{"compound": "Ca2CdTeO6", "space_group": "P21/c", "expt.": "band gap 3.9 eV (powder, diffuse reflectance)", "method": "hybrid DFT (HSE06)", "calculated band gap [eV]": 3.83}
{"compound": "La3Pt4Zn7", "space_group": "C2/m", "system": "(20-1) surface", "method": "DFT (r2SCAN)", "surface energy [J/m2]": 1.06}
{"compound": "Bi2S3 (bismuth sulphide)", "space_group": "Pnma", "method": "HSE06+D3", "magnetic moment [μB/atom]": 0.00}
{"compound": "CaF2 (calcium difluoride)", "space_group": "Fm-3m", "method": "r2SCAN+rVV10", "magnetic moment [μB/atom]": 0.00}
{"compound": "FeIr7", "space_group": "Fm-3m", "method": "DFT (r2SCAN)", "formation energy [eV/atom]": -0.07}
{"compound": "Th2Rh6H", "space_group": "Fm-3m", "method": "DFT (r2SCAN)", "magnetic moment [μB/atom]": 0.00}
{"compound": "(211)-oriented cubic Laves phase lanthanum dialuminide surface", "space_group": "Fd-3m", "method": "r2SCAN+rVV10", "surface energy [J/m2]": 1.33}
{"compound": "CuIn2AsS2", "space_group": "I-4m2", "method": "r2SCAN+rVV10", "volume [Å³/atom]": 23.2}
{"compound": "InSiSe3", "space_group": "P-31m", "system": "start: r²SCAN, carriers: electrons", "method": "G₀W₀@r2SCAN", "electron mass by G0W0, in the lightest direction [mₑ]": 0.15, "electron mass by G0W0, in the heaviest direction [mₑ]": 0.16, "assured density-of-states mass of the electrons by G0W0 [mₑ]": 0.14, "complexity factor of the electrons by G0W0": 1, "assured complexity factor of the electrons by G0W0": 1}
{"compound": "Cd2ZnSe2S", "space_group": "Cmc21", "method": "a fit to the RPA's screening (on r2SCAN's bands)", "inverse range of the screening [Å⁻¹]": 1.21}
{"compound": "calcite-type AlBO3", "space_group": "R-3c", "method": "DFT (r2SCAN)", "magnetic moment [μB/atom]": 0.00}
{"compound": "Lu2O3 (lutetium sesquioxide)", "space_group": "Pnma", "expt.": "Lu2O3 (cubic, Ia-3): density 9.42 g/cm³ (293 K)", "method": "DFT (r2SCAN)", "density [g/cm³]": 10.08, "energy above competing phases [meV/atom]": 108, "cohesive energy [eV/atom]": 7.19}
{"compound": "PtSc6S4", "space_group": "Cmcm", "system": "neutral S vacancy, S-rich", "method": "DFT (r2SCAN)", "formation energy [eV]": 4.41}
{"compound": "Zr24W7N48Se", "space_group": "Cm", "method": "hybrid DFT (HSE06)", "calculated band gap with spin-orbit coupling [eV]": 2.60}
{"compound": "ErCuAs2", "space_group": "P4/nmm", "method": "r2SCAN+rVV10", "density [g/cm³]": 8.78, "energy above competing phases [meV/atom]": -41, "states at Fermi level [per eV per atom]": 0.19}
{"compound": "fluorite-type SrCl2", "space_group": "Fm-3m", "expt.": "volume 28.30 Å³/atom (diffraction)", "method": "r2SCAN+rVV10", "volume [Å³/atom]": 28.0}
{"compound": "Y2O2(O2)", "space_group": "C2/m", "system": "(11-1)-oriented surface", "method": "DFT (r2SCAN)", "adsorption energy of H by the try's functional [eV]": -1.28}
{"compound": "Hf3C2Sb", "space_group": "P63/mmc", "method": "DFT (r2SCAN)", "surface energy of the lowest termination of the easiest face at the C-rich limit [J/m²]": 0.13, "work function of the lowest termination of the easiest face at the C-rich limit [eV]": 4.81}
{"compound": "Fe7Ga", "space_group": "I4/mmm", "system": "(100) surface", "method": "the study of a molecule's splitting in DFT (r2SCAN, on a path from the gas that only a learned potential relaxed)", "remark": "on (100)", "barrier to splitting gaseous H2 in r2SCAN [eV]": 0}
{"compound": "Cu7Sn4ReSe4S8", "space_group": "P1", "method": "DFT (r2SCAN)", "magnetic moment [μB/atom]": 0.00}
{"compound": "(11-20)-oriented AcMg3Zn2 surface", "space_group": "P6/mmm", "method": "DFT (r2SCAN)", "adsorption energy of whole CH4 in r2SCAN [eV]": -0.16}
{"compound": "BaPdO3", "space_group": "Pm-3m", "method": "DFT (r2SCAN)", "volume [Å³/atom]": 13.4}
{"compound": "Cd4MnIn2Te8", "space_group": "I-4m2", "method": "r2SCAN+rVV10", "largest atomic moment [μB]": 4.37, "magnetisation [T]": 0.00, "lead of parallel spins over the best other order [meV per magnetic atom]": -10}
{"compound": "Ge6SiO8", "space_group": "F-43m", "method": "hybrid DFT (HSE06)", "calculated band gap [eV]": 3.32}